Calculated properties

| crystal | symmetry | system | functional | remark | result | measured |
|---|---|---|---|---|---|---|
| monoclinic TiNbN2 | P2/m, no. 10 | -0.8% biaxial strain in the (001) plane | DFT-LDA | - | d_max from Ti to its first coordination shell 2.147 angstrom; strain perpendicular to the (001) plane 0.736 % | - |
| body-centered cubic Ni | - | - | DFT-LDA | - | atomic volume 10.1 Å^3/atom | Ni (Fm-3m): volume = 10.94 Å³/atom (diffraction) |
| hexagonal BN | P63/mmc, no. 194 | - | rVV10 | without LO-TO splitting | top zone-centre optical mode 1330 cm-1 | highest zone-centre phonon = 1366 cm⁻¹ (hexagonal, AA' stacking, Raman spectroscopy) |
| rhombohedral Li2NbBiO6 | R-3, no. 148 | +3% uniaxial strain along [0001] | DFT (PBEsol) | - | mean transverse normal strain -0.918 % | - |
| MgZnO2 | Cm | +2% uniaxial strain along [100] | PET-OMat-S (machine-learned potential) | - | total energy per atom referenced to zero strain 1.911 meV/atom; uniaxial stress (tension positive) 2.508 GPa | - |
| hexagonal CuBi | P63/mmc, no. 194 | +1.2% uniaxial strain along [1-100] | PET-MAD-S 1.6 (machine-learned potential) | - | softest optical mode frequency at q = 0 (negative if unstable) 56.58 cm-1 | - |
| NaLiTa2O6 | R3 | - | DFT (PBEsol) | - | mass per unit volume 7.213 g/cm3; mean NN distance 1.981 angstrom; cell parameter a 5.329 angstrom; ⟨d_NN⟩ (Ta site, 6-fold coordination) 1.982 angstrom | - |
| Ga4SeS3 | - | sheet, +0.8% uniaxial strain in its plane, at right angles to a shortest lattice vector | DFT (r2SCAN) | doubtful | EA 3.69 eV | - |
| monoclinic In2HfSiO7 | Cm, no. 8 | on the lattice of In2GeSiO7 | DFT (PBEsol) | - | mean NN distance 1.809 angstrom; ⟨d_NN⟩ (Hf site, 4-fold coordination) 1.935 angstrom | - |
| rhombohedral SnSb2O6 | R3, no. 146 | - | r2SCAN+rVV10 | - | directionally averaged hole effective mass (harmonic mean) 2.477 m0 | - |
| orthorhombic CdZnSSe | Pmm2, no. 25 | +0.8% uniaxial strain along [001] | DFT (PBE) | - | d_max from Se to its first coordination shell 2.655 angstrom; mean transverse normal strain -0.317 % | - |
| B2NP | P-6m2 | - | rev-vdW-DF2 | - | shear modulus (VRH average) 43.71 GPa; Hill-averaged Young's modulus 113.0 GPa; elastic modulus C11 438.1 GPa; elastic modulus C12 229.1 GPa; elastic modulus C13 0.25 GPa; elastic modulus C33 33.18 GPa | - |
| tetragonal Hf2ZrMoN4 | P4mm, no. 99 | at 2 GPa | DFT (PBEsol) | - | atomic volume 11.0 Å^3/atom | - |
| rhombohedral VGe2Sb | R3m, no. 160 | - | DFT (r2SCAN) | - | electronic DOS in a window of about ±0.2 eV centered on the Fermi energy 0.704 states/eV per atom; average Fermi velocity 2.552 10⁵ m/s | - |
| SbNiTe3 | C2/m | at 4.5 GPa | DFT-LDA | - | electronic DOS in a window of about ±0.2 eV centered on the Fermi energy 0.538 states/eV per atom | - |
| tetragonal Ta2WMo2 | I4mm, no. 107 | -0.75% biaxial strain in the (001) plane | DFT (PBEsol) | - | strain perpendicular to the (001) plane 0.579 % | - |
| tetragonal ordered Ca0.5Sr0.5O2 | I422, no. 97 | +3% uniaxial strain along [001], other dimensions held | DFT (r2SCAN) | - | theoretical band gap 3.16 eV | - |
| HfZrSe6 | - | sheet, +1% biaxial strain in its plane | DFT (r2SCAN) | doubtful | IP 5.57 eV | - |
| rhombohedral ordered Mg0.5Cd0.5Se | R3m, no. 160 | - | PBEsol+D3 | - | shear modulus (VRH average) 13.56 GPa; Hill-averaged Young's modulus 37.50 GPa; elastic modulus C11 77.52 GPa; elastic modulus C12 45.18 GPa; elastic modulus C13 39.47 GPa | - |
| hexagonal GdNiAl9 | P63/mmc, no. 194 | - | PBE+U | - | atomic volume 17.6 Å^3/atom | - |
| enargite (Cu3AsS4) | - | -0.75% biaxial strain in the (001) plane | DFT (PBEsol) | - | d_max from Cu to its first coordination shell 2.270 angstrom; strain perpendicular to the (001) plane 0.457 % | - |
| B2 AuZn | Pm-3m | - | DFT (r2SCAN) | - | atomic volume 15.6 Å^3/atom | volume = 15.48 Å³/atom (diffraction) |
| orthorhombic ordered Ge0.25Si0.75C | Pmm2, no. 25 | - | DFT (PBEsol) | - | mass per unit volume 3.941 g/cm3; mean NN distance 1.898 angstrom; cell parameter a 3.126 angstrom; lattice constant b 6.253 angstrom; cell parameter along the c axis 4.417 angstrom; ⟨d_NN⟩ (Ge site, 4-fold coordination) 1.971 angstrom | - |
| monoclinic Rb4Si2GeCS2 | Cm, no. 8 | +2.4% uniaxial strain along [100] | PBEsol+D3(BJ) | doubtful | directionally averaged hole effective mass (harmonic mean) 1.541 m0 | - |
| rhombohedral ZnGeTe2 | R-3m, no. 166 | - | DFT-LDA | without LO-TO splitting | top zone-centre optical mode 168 cm-1 | - |
| tetragonal TiCo2Ni | P4/mmm, no. 123 | on the lattice of FeCo2Ni | DFT (PBEsol) | - | theoretical band gap 0.00 eV | - |
| tetragonal AlBSb2 | P-4m2, no. 115 | - | DFT (r2SCAN) | doubtful: the gap is so narrow that the bands may be crossed or inverted | theoretical minimum direct energy gap 0.124 eV | - |
| orthorhombic WFe | Cmmm, no. 65 | +1% uniaxial strain along [001] | EAM (force field) | - | atomic volume 13.9 Å^3/atom | - |
| In3GaP4 | Cm | -0.75% biaxial strain in the (001) plane | DFT-LDA | doubtful: the gap is so narrow that the bands may be inverted | directionally averaged hole effective mass (harmonic mean) 0.087 m0 | - |
| cubic Ag3As | Pm-3m, no. 221 | - | PET-OMAD-S (machine-learned potential) | - | atomic volume 17.0 Å^3/atom | - |
| monoclinic Ta3NbN4O4 | Cm, no. 8 | +2% biaxial strain in the (001) plane | HSE06@PBE | - | theoretical minimum direct energy gap 3.510 eV | - |
| cubic ReSTe | F-43m, no. 216 | -0.75% biaxial strain in the (001) plane | SevenNet-0 (machine-learned potential) | - | atomic volume 22.7 Å^3/atom | unstrained ReSTe (F-43m): volume = 21.11 Å³/atom (296 K, diffraction) |